Simulation summary

SnPtS2Se2 (P3m1), Sb substituting for S (site 2 of 2), 1 in 8 | BLYP (remark: doubtful: it includes the strain energy of another functional's geometry) | energy of substitution: 1.89 eV
cadmium zinc selenide (Cd₂ZnSe₃) (#119), (100) facet, 4.3 Å film | PBEsol (remark: doubtful: it includes the strain energy of another functional's geometry) | surface formation energy: 0.29 J/m^2
intermetallic NiAgIn₄(100) surface (#97), 13.6 Å film | PBE | surface formation energy: 0.51 J/m^2
HfNb3N4 (P-6m2) | PBEsol | lattice parameter along the a axis: 2.988 Å | lattice parameter c: 11.00 Å
Al₂PSb(112̄0) surface (#160), 12.4 Å film | PBE0@PBE | E_vac − E_CBM: 3.73 eV
C15 Mo₂Hf, Ti-on-Hf substitution, 1 in 8 | PBEsol | N(E) within ~0.4 eV of E_F: 0.587 states/eV per atom
NaH₂AlCO₅ (#74) | HSE06@PBE | calculated widest gap in the density of states around E_F: 7.411 eV | calculated energy gap between occupied and unoccupied states: 7.411 eV
ZrHfSiGeO₈ (#82) | PW91 (remark: doubtful: it includes the strain energy of another functional's geometry) | formation energy referenced to the I4̄ phases of HfZrGe₂O₈ and HfZrSi₂O₈: 6.396 meV/atom
β-Si3N4 (P63/m), Bi substituting for Si, 1 in 12 | PBE+D3(BJ) (remark: doubtful) | total spin magnetic moment of the cell: 0.500 μ_B | maximum atom-resolved spin moment: 0.124 μ_B
tungsten aluminum nitride (WAlN₂) (#156), (112̄0) facet, 7.4 Å film | rSCAN | vacuum work function: 3.64 eV
HZO (#59) | PBEsol | lattice parameter along the a axis: 3.574 Å | unit-cell parameter b: 3.575 Å | lattice parameter c: 10.32 Å | crystal density: 8.403 g cm⁻³ | average nearest-neighbor distance: 2.070 Å | minimum nearest-neighbour distance: 2.067 Å
Hf2ZrC3 (P-3m1), (10-10) surface, 5.7 Å film | SevenNet-0 (machine-learned potential) | surface formation energy: 3.68 J/m^2
Ta₃CN₂ (#8), P-on-N substitution (site 1 of 2), 1 in 12 | LDA (remark: doubtful: it includes the strain energy of another functional's geometry) | energy of substitution: 3.81 eV
CuPt-type Ga₂AsSb, P-on-As substitution, 1 in 7 | PBE+D3 | N(E) within ~0.4 eV of E_F: 0.040 states/eV per atom
MnNiF4 (Cmmm) | WC (remark: doubtful) | calculated widest gap in the density of states around E_F: 0.864 eV
intermetallic Zr₂NiZnAl₂(010) surface (#12), 7.6 Å film | PBEsol | N(E) within ~0.2 eV of E_F: 0.903 states/eV per atom
NbMo3Se5Te3 (P3m1) | LDA (remark: doubtful: it includes the strain energy of another functional's geometry) | enthalpy of formation: -0.57 eV atom⁻¹
vanadyl arsenate (#31) | PBE+D3(BJ) | volume per atom: 13.1 Å^3/atom [expt.: VAsO5 (P21/c): volume = 11.92 Å³/atom (298 K, diffraction)]
molybdenum rhenium selenide (MoReSe₄) (#8) | LDA (remark: doubtful: it includes the strain energy of another functional's geometry) | enthalpy of formation: -0.44 eV atom⁻¹
magnesium zinc oxide (Mg₃Zn₂O₅) (#12) | PBE | bulk modulus: 157 GPa
fluorite-type Al2Cu (Fm-3m), (110) surface, 12.3 Å film | PBEsol | vacuum work function: 4.52 eV
Li₂CSe₃ (#193) | PBE | N(E) within ~0.4 eV of E_F: 0.177 states/eV per atom
palladium silicide (#157), Al-on-Si substitution (site 2 of 2), 1 in 9 | PET-OMAD-S (machine-learned potential) | energy of substitution: 0.07 eV
hafnium titanate(100) surface (#12), 15.1 Å film | RPBE | calculated band gap E_g: 2.23 eV [expt.: HfTiO4 (orthorhombic, Pbcn): optical gap = 3.42 eV (film, annealed, indirect allowed transition, XPS Hf:Ti 0.38:0.62, optical absorption)]